Computed values

We ran GW (G0W0@PBE) on PtZrGe (F-43m) and found that its calculated electronic band gap is 1.56 eV.

When CuAu-type In0.5Ga0.5As is calculated with HSE06, the calculated electronic band gap is 0.47 eV. Measurements on In0.5Ga0.5As (alloy, F-43m) find a band gap of 0.75 eV.

When MgCNi3 (Pm-3m) (-2.4% biaxial strain in the (001) plane) is calculated with PBE, the calculated electronic band gap is 0.00 eV. Experiment gives unstrained MgCNi3 (perovskite, Pm-3m) a band gap of 0 eV (a metal, no gap).

When Ga5InN6 (P31m) (-1% (10-10) biaxial strain) is calculated with HSE06@PBE, the calculated electronic band gap is 2.66 eV.

We ran LDA (VWN) on ordered Ta0.5Nb0.5P (Imm2) (+0.5% [010] uniaxial strain) and found that its calculated electronic band gap is 0.00 eV.

When CrTaN2 (P-6) is calculated with LDA, the calculated electronic band gap is 0.00 eV.

We ran PBE on SrSeO4 (F-43m) and found that its calculated electronic band gap is 2.93 eV.

We ran r²SCAN on anatase TiO2 (I4_1/amd) (-1.5% [001] uniaxial strain) and found that its calculated electronic band gap is 2.47 eV. Measurements on unstrained TiO2 (anatase, I41/amd) find a band gap of 3.29 eV.

When PbZnPAs (I2_12_12_1) is calculated with PBE+D3(BJ), the calculated electronic band gap is 0.00 eV.

When SnMo6S8 Chevrel phase is calculated with MS2, the calculated electronic band gap is 0.00 eV. Experiment gives SnMo6S8 (R-3) a band gap of 0 eV (a metal, no gap).

When ordered SnS0.5Se0.5 (Amm2) is calculated with HSE06@PBE (remark: doubtful), the calculated electronic band gap is 0.69 eV.

We ran HSE06 on Al2BiScO6 (R3) (+2% (0001) biaxial strain) and found that its calculated electronic band gap is 4.12 eV.